Simulation summary

Task: estimate the DFT-PBEsol result for YScAuGa (F-43m, No. 216).
Answer: density 8.045 g/cm³, mean distance to the nearest neighbour 2.994 Å, lattice constant a 6.915 Å and mean distance from the Y site to its 8 nearest neighbours 2.994 Å

Task: estimate the DFT-PBE result for KScSn2O6 (P4/mmm, No. 123).
Answer: density 5.254 g/cm³, mean distance to the nearest neighbour 2.174 Å, lattice constant a 4.029 Å, lattice constant c 8.128 Å and mean distance from the Sn site to its 6 nearest neighbours 2.044 Å

As measured, Cu2MgSnSe4 (I-42m) has a density of 5.197 g/cm³ (tetragonal, polycrystal, calculated from X-ray cell) and a = 5.721, c = 11.435 Å (tetragonal).
Q: What does DFT-PBEsol give for Cu2MgSnSe4 (I-42m, No. 121)?
A: The density is 5.153 g/cm³, the mean distance to the nearest neighbour is 2.440 Å, the lattice constant a is 5.771 Å, the lattice constant c is 11.34 Å and the mean distance from the Mg site to its 4 nearest neighbours is 2.584 Å.

In the lab, K2AgTaS4 (Fddd) shows a = 5.929, b = 13.197, c = 22.645 Å (diffraction, on the paper's own axes).
Task: estimate the DFT-r2SCAN result for K2AgTaS4 (Fddd, No. 70).
Answer: density 3.663 g/cm³, mean distance to the nearest neighbour 2.588 Å, lattice constant a 5.943 Å, lattice constant b 13.30 Å, lattice constant c 22.73 Å and mean distance from the K site to its 8 nearest neighbours 3.497 Å

Task: estimate the DFT-PBE result for Ag5LiF6 (P-3m1, No. 164).
Answer: density 6.572 g/cm³, mean distance to the nearest neighbour 2.404 Å, lattice constant a 3.152 Å, lattice constant c 19.39 Å and mean distance from the Ag site to its 6 nearest neighbours 2.505 Å

Q: What does DFT-PBEsol give for Mn3Fe4Ni (C2/m, No. 12)?
A: The density is 8.467 g/cm³, the mean distance to the nearest neighbour is 2.418 Å, the lattice constant a is 7.941 Å, the lattice constant b is 5.522 Å, the lattice constant c is 5.586 Å and the β of the conventional cell is 134.3 °.

Experimentally, LuAl2 (Fd-3m) has a density of 6.552 g/cm³ (X-ray density) and a = 7.742 Å (Cu2Mg type).
Task: estimate the DFT-PBE result for cubic Laves phase LuAl2 (Fd-3m).
Answer: density 6.512 g/cm³, mean distance to the nearest neighbour 2.901 Å, lattice constant a 7.759 Å and mean distance from the Lu site to its 16 nearest neighbours 3.252 Å

Task: estimate the DFT-PBEsol result for NbSiC2 (P63mc, No. 186) (P3m1 order with 50% unlike pairs).
Answer: density 4.958 g/cm³ and mean distance to the nearest neighbour 1.954 Å